Crystal	Space group	lab value	Functional	Volume [Å3/atom]
GaAl$_{2}$B$_{3}$N$_{3}$P$_{3}$	P31m	-	PBE+D3(BJ)	11
WCrSi4	C2/m	-	r²SCAN	13
α-tin monoxide	-	volume 18.13 Å³/atom (296 K, diffraction)	vdW-DF-cx	18
BeOs2Si	Fm-3m	-	MACE-MPA-0 (machine-learned potential)	12
PdCoFe$_{2}$	P4/mmm	-	GGA-PBEsol	12
TiZrHfY	Cm	-	AM05	23
monoclinic silver carbonate	-	volume 12.57 Å³/atom (diffraction)	SevenNet-0 (machine-learned potential)	14
CoMo$_{2}$S$_{4}$	C2/m	volume 15.82 Å³/atom (diffraction)	r²SCAN	15